1. Co-Ni-Al compound Co2NiAl3 (No. 123): TM (remark: doubtful: it includes the strain energy of another functional's geometry) formation enthalpy -0.61 eV per atom
2. WTi2Si2C5 (No. 160): SCAN density of electronic states g(E) within roughly 0.2 eV on either side of the Fermi level 0.325 states/eV per atom
3. In2B4PSb5 (P3m1): PBEsol cell volume per atom 21.0 Å3/atom
4. Mn3PtNi4 (I4/mmm): SevenNet-0 (machine-learned potential) (remark: doubtful: it relaxed to a cell whose proportions differ from the given one's by over 8%) lowest Γ-point phonon frequency excluding acoustic modes (imaginary reported as negative) 78.55 1/cm
5. ScB4As5 (I-4): GFN1-xTB (tight binding) lowest Γ-point phonon frequency excluding acoustic modes (imaginary reported as negative) 107.0 1/cm
6. ordered SrMgSi0.5Ge0.5 (No. 11): PET-OMAD-S (machine-learned potential) formation enthalpy -0.50 eV per atom
7. U-Ni-In compound UNi2In (No. 225), (001) plane strained biaxially by +1.2%: LDA density of electronic states g(E) within roughly 0.2 eV on either side of the Fermi level 1.479 states/eV per atom, average electron speed at the Fermi level 1.866 10⁵ m/s, E_strain 3.787 meV atom⁻¹, avg. in-plane stress (+ = tension) 3.161 GPa
8. SiO2 (P21): SevenNet-0 (machine-learned potential) cell volume per atom 15.8 Å3/atom [experiment: SiO2 (P3221): volume 12.58 Å³/atom (298 K, diffraction)]
9. tungsten boride (W2B) (No. 140), +1.8% [001]/[100] shear strain: HSE06 density of electronic states g(E) within roughly 0.2 eV on either side of the Fermi level 0.419 states/eV per atom, E_strain 1.760 meV atom⁻¹, tangential stress 2.823 GPa
10. CoAl (R-3m): PBEsol net magnetization 0.30 μB per atom
11. Zn6SSeTe4 (No. 156): r2SCAN formation enthalpy -0.63 eV per atom
12. Ca2BO3F (No. 167): AM05 (remark: without LO-TO splitting) top zone-centre optical mode 1228 1/cm
13. In-Cu-Sn compound In2CuSn (No. 225), pressurized to 4 GPa: OFR2 cell volume per atom 21.0 Å3/atom
14. nickel magnesium arsenide (NiMgAs) (No. 216): PET-OMat-S (machine-learned potential) longitudinal sound velocity v_l (polycrystalline) 5.218 km s⁻¹, polycrystalline transverse sound velocity 2.806 km s⁻¹, elastic Debye temperature θ_D 368.9 K
15. B19 TiAu, -0.75% uniaxial strain parallel to [010]: LDA (VWN) calculated bandgap 0.00 eV
16. CsHgN3O6 (No. 146), (0001) plane strained biaxially by -1.5%: PBEsol+D3(BJ) effective mass of electrons 0.36 mₑ
17. beta-Li3TaO4 (No. 15), -3% uniaxial strain parallel to [100]: r2SCAN (remark: doubtful) harmonic average of the effective mass of holes over crystal directions 1.881 mₑ
18. GdSBr (No. 129): PBEsol net magnetization 2.33 μB per atom
19. GaBP2 (No. 156), (11-20) plane strained biaxially by -0.8%: r2SCAN lattice strain perpendicular to the (11-20) planes 0.337 %
20. Ruddlesden–Popper Sr3Ti2O7, (110) plane strained biaxially by -4.5%: mBJ calculated bandgap 2.93 eV [experiment: unstrained Sr3Ti2O7 (layered perovskite, I4/mmm): band gap 3.2 eV]
21. C18H10Cl2O2S2 (No. 2), pressurized to 4.5 GPa: r2SCAN+D3(BJ) unit cell dimension a 3.498 Å, b-axis length 8.340 Å, c 10.81 Å, mass density 2.082 g/cm^3, average distance from each atom to its closest neighbor 1.262 Å, minimum first-shell distance around C 1.075 Å [experiment: C18H10Cl2O2S2 (P-1): a = 3.861, b = 8.825, c = 11.232 Å (single crystal, 130 K, single-crystal X-ray diffraction, on the paper's own axes)]
22. naphthalene (C10H8), pressurized to 1.5 GPa: rVV10 cell volume per atom 8.4 Å3/atom [experiment: C10H8 (P21/c) at ambient pressure: volume 9.50 Å³/atom (80 K, diffraction)]
23. scandium selenide (Sc2Se3) (No. 70), ε = +3% along [001], all other strain components zero: MACE-MPA-0 (machine-learned potential) E_strain 5.965 meV atom⁻¹, uniaxial stress (tension positive) 2.501 GPa
24. ordered Sn0.4Si0.2Ge0.4 (No. 160): SevenNet-0 (machine-learned potential) cell volume per atom 27.7 Å3/atom
25. gadolinium palladium silicide (GdPd2Si2) (No. 139), -1.5% uniaxial strain parallel to [001]: PBEsol+U calculated bandgap 0.00 eV
26. ordered RhIn0.25Al0.75 (No. 123), (001) plane strained biaxially by -1%: PET-OMAD-S (machine-learned potential) E_strain 1.304 meV atom⁻¹, avg. in-plane stress (+ = tension) -1.387 GPa
27. CaCdPH (No. 186), using the CaMgPH cell parameters: r2SCAN average distance from each atom to its closest neighbor 2.186 Å, d_avg (Cd site to first-shell neighbours) 1.852 Å
28. ordered Sr0.5Ca0.5Sn2 (No. 10): WC cell volume per atom 31.1 Å3/atom
29. barium chromium fluoride (BaCrF6) (No. 225), UUD spin structure: PBEsol (remark: doubtful: the smearing may have much effect on the result) relative energy (ferromagnetic start = 0) 4.435 meV per Cr atom
30. ordered SrCaMg0.5Cd0.5P2 (No. 8), -1% uniaxial strain parallel to [100]: MACE-MPA-0+D3(BJ) (machine-learned potential) cell volume per atom 23.6 Å3/atom
31. In3GeBi (P21/m): PBEsol mass density 8.127 g/cm^3, average distance from each atom to its closest neighbor 2.950 Å, unit cell dimension a 4.520 Å, b-axis length 4.975 Å, c 11.51 Å, lattice angle β of the conventional cell 98.81 degrees
32. SnSiO4 (P321): WC calculated bandgap 2.46 eV